Formula; Space group; Theory; Shear modulus (Hill average) [GPa]; Young's modulus (Hill average) [GPa]; Elastic constant C11 [GPa]; Elastic constant C12 [GPa]; Elastic constant C44 [GPa]; Poisson's ratio (Hill average); experimental value
intermetallic Cu3Sn; Pm-3m, No. 221; PET-OMAD-S (machine-learned potential); 34.53; 94.00; 154.1; 92.36; 37.21; 0.361; "Cu3Sn (Pmmn): shear modulus 46.7 GPa (ultrasonic pulse-echo); Cu3Sn (phase not stated): Young's modulus 141 GPa (intermetallic grain in 78Bi-14Cu-8Sn solder, nanoindentation), Poisson's ratio 0.299 (298 K)"